DFT results

With PET-MAD-S 1.6 (machine-learned potential), we obtain for Hf4NbC4 (space group I4/m) (-1% biaxial strain in the (001) plane) a volume of 13.2 Å3/atom.

Calculations on 3R-CaGe2 with LAK yield a volume of 24.8 Å3/atom.

With DFT-PBEsol, we obtain for Al5P4As (space group No. 166) a volume of 16.4 Å3/atom.

Calculations on Cd3Hg3SSe5 (space group No. 156) with DFT-PBEsol yield a volume of 28.1 Å3/atom.

With SevenNet-0+D3(BJ) (machine-learned potential), we obtain for Ba2HfOS3 (space group Immm) a volume of 23.8 Å3/atom.

With optB88-vdW, we obtain for MgSc3Pt2 (space group P4/mmm) a volume of 19.2 Å3/atom.

Calculations on C10H22Cl4Se2Sn (space group C2/c) (at 0.5 GPa) with MACE-MPA-0+D3(BJ) (machine-learned potential) yield a volume of 12.1 Å3/atom. As measured, C10H22Cl4Se2Sn (C2/c) at ambient pressure has a volume of 11.67 Å³/atom (120 K, diffraction).

Calculations on Sr3Ga3Ge2TaO14 (space group P321) with SevenNet-0+D3(BJ) (machine-learned potential) yield a volume of 13.8 Å3/atom.